DFT results

crystal & symmetry & system & theory & remark & result & observed \\
\hline
Ge2 W1 & No. 139 & - & HSE & doubtful: it includes the strain energy of another functional's geometry & energy of formation 0.06 eV/atom & - \\
F6 In1 Ni1 & No. 148 & alternating spin-up and spin-down (10-10) planes & HSEsol & - & largest spin moment on one atom 0.858 μB & - \\
As1 I1 Te1 & No. 156 & - & PET-MAD-S 1.6+D3(BJ) (machine-learned potential) & - & elastic constant C44 10.93 GPa; Poisson's ratio (Hill average) 0.240 & - \\
B2 O6 Pb1 Zr1 & No. 148 & - & LAK & doubtful & mean electron mass 1.19 m_e & - \\
P1 S2 Sc4 Se1 & No. 10 & - & BLYP & - & density of states within about 0.4 eV of the Fermi level 0.486 states/eV per atom & - \\
WTiMo2S8 & Imm2 & +2.4% uniaxial strain along [001], other dimensions held & r²SCAN+D3(BJ) & - & density of states within about 0.4 eV of the Fermi level 0.255 states/eV per atom; energy relative to the unstrained cell 6.502 meV/atom; uniaxial stress, positive in tension 4.925 GPa & - \\
In1 Mg5 Pd1 & No. 123 & - & LDA & doubtful: it includes the strain energy of another functional's geometry & energy of formation -0.30 eV/atom & - \\
Br2 C1 O1 S1 & No. 14 & - & rVV10 & - & density 3.113 g/cm³; mean distance to the nearest neighbour 1.680 Å; lattice constant a 6.038 Å; lattice constant c 7.355 Å; β of the conventional cell 97.36 °; mean distance from the Br site to its first shell of neighbours 2.140 Å & - \\
O1 S8 & No. 29 & P = 2 GPa & r²SCAN+D3(BJ) & - & volume 20.6 Å³/atom & O1 S8 (Pca21) at ambient pressure: volume = 23.66 Å³/atom (diffraction) \\
Co4 Ge1 Si1 & No. 123 & - & GGA-PBEsol & - & net moment 0.21 μB/atom & - \\
CH3GeNO & No. 62 & P = 2 GPa & HSE06+D3 & - & lattice constant a 7.657 Å; lattice constant b 6.226 Å; lattice constant c 6.678 Å; density 2.455 g/cm³; mean distance to the nearest neighbour 1.370 Å; shortest distance from Ge to its first shell of neighbours 1.507 Å & CH3GeNO (Pnma): a = 8.01, b = 6.67, c = 6.97 Å (single crystal, 178 K, single-crystal X-ray diffraction, on the paper's own axes) \\
Al1 N6 W5 & No. 156 & - & MACE-MPA-0 (machine-learned potential) & - & shear modulus (Hill average) 68.01 GPa; Young's modulus (Hill average) 183.1 GPa; elastic constant C11 362.0 GPa; elastic constant C12 207.1 GPa; elastic constant C13 131.4 GPa; elastic constant C33 220.3 GPa & - \\
KErO2 & R-3m & +0.8% uniaxial strain along [0001] & GGA-PBEsol & doubtful: the cells may be in different spin or electronic states, so their differences needn't come from the stated change & lattice constant a 3.419 Å; density 6.321 g/cm³; mean distance to the nearest neighbour 2.404 Å; shortest distance from K to its first shell of neighbours 2.775 Å; longest distance from K to its first shell of neighbours 2.775 Å; mean transverse strain -0.076 % & unstrained KErO2 (α-NaFeO2 type, R-3m): a = 3.43, c = 18.58 Å (X-ray powder diffraction), density = 6.25 g/cm³ (X-ray density) \\
Ge1 S1 Sn1 Te1 & No. 6 & uniaxially strained by +3% along [010] & vdW-DF-C09 & - & mean electron mass 0.23 m_e & - \\
ZnAu & P4/mmm & on the lattice of TaAu & r²SCAN & - & bulk modulus 73 GPa & unstrained ZnAu (Pm-3m): bulk modulus = 131.5 GPa (single crystal, from measured elastic constants) \\
SnGe4S3Te2 & I4mm & - & r²SCANh & - & calculated band gap 0.46 eV & - \\